N1 O1 P1 (#145) / r2SCAN meta-GGA / lattice parameter a 4.706 angstrom / unit-cell parameter c 5.219 angstrom / density 3.035 g/cm3 / mean NN distance 1.563 angstrom
tantalum titanium vanadium carbide Ta3TiV2C6 (#99) / PET-OMat-S (machine-learned potential) / elastic stiffness constant C44 151.2 GPa / Poisson's ratio ν_H in the Hill approximation 0.241 / longitudinal acoustic velocity (polycrystalline average) 7.268 km s⁻¹ / transverse wave speed c_T in a polycrystalline solid 4.244 km s⁻¹ / θ_D from elastic constants 641.2 K
Pb4 S1 Se2 Te1 (#123), -1% equibiaxial strain in (001) / r2SCAN meta-GGA / relative change in the (001) interplanar spacing 0.166 %
TaTi2AlB (P4/mmm) / DFT-LDA (remark: without LO-TO splitting) / highest-frequency Γ mode without LO–TO splitting 758 cm-1
GeH3Cl (Cmc21), at 6 GPa / evGW@r²SCAN / theoretical minimum direct band gap 7.899 eV
1T-NiTe2 (#164) / GGA-PBEsol / compression modulus 65 GPa [experiment: bulk modulus 53.3 GPa (synchrotron powder XRD at room temperature)]
HfMo4 (R-3m) / HSE06 hybrid DFT / compression modulus 237 GPa
barium platinum antimonide BaPtSb2 (#10), with the lattice vectors of BaPtAs2 / r2SCAN meta-GGA / theoretical bandgap energy 0.0 eV
C1 N2 Ta3 (#189) / GGA-PBEsol / ρ_ph(300 K) in the ab plane 16.27 μΩ·cm / phonon contribution to the c-axis resistivity at room temperature 40.42 μΩ·cm / total EPC strength λ 0.323 / electron mean free path at room temperature 6.271 nm
Cd3 Mg3 Se1 Te5 (#156) / PET-MAD-S 1.6 (machine-learned potential) / lowest zone-center optical phonon frequency (negative if imaginary) 16.40 cm-1 / orientation-averaged phonon thermal conductivity at room temperature 4.209 W/m-K / phonon thermal conductivity κ_ph in the plane normal to c at room temperature 4.662 W/m-K / κ_L,c(300 K) 3.305 W/m-K / lattice thermal conductivity (κ_xx + κ_yy + κ_zz)/3 at room temperature with one isotope per element 4.314 W/m-K
MgLaAgGe2 (F222) / GGA-PBEsol / mean atomic volume 21 Å³/atom
Cd2HgS2Te (Imm2) / PET-OMat-S (machine-learned potential) / formation enthalpy -0.4 eV atom⁻¹